First-principles data

Compound & Space group & Case & measured & Method & Remark & Atomic volume [Å³/atom] \\
\hline
NiPtAsI & P3m1, No. 156 & external pressure of 6 GPa & - & PBE & - & 18.7 \\
InGa2N3 & Cm & +1% biaxial strain in the (100) plane & - & PET-OMAD-S+D3(BJ) (machine-learned potential) & - & 12.6 \\
Sr$_{2}$SnTiO$_{6}$ & Pmm2, No. 25 & - & - & PBE & - & 13.2 \\
Mn$_{4}$N & Pm$\bar{3}$m, No. 221 & - & volume = 11.57 Å³/atom (diffraction) & PBEsol & doubtful & 10.0 \\
RuFe & Pm-3m & - & - & WC & - & 12.5 \\
BaSrTi$_{2}$O$_{6}$ & P4/mmm, No. 123 & +1% axial strain in the [001] direction & - & PET-MAD-S 1.6 (machine-learned potential) & - & 12.4 \\
SrBaHf2O6 & P4/mmm & - & - & PBE & - & 14.5 \\
BaAl2HfO6 & I-42m & - & - & PBEsol & - & 10.6 \\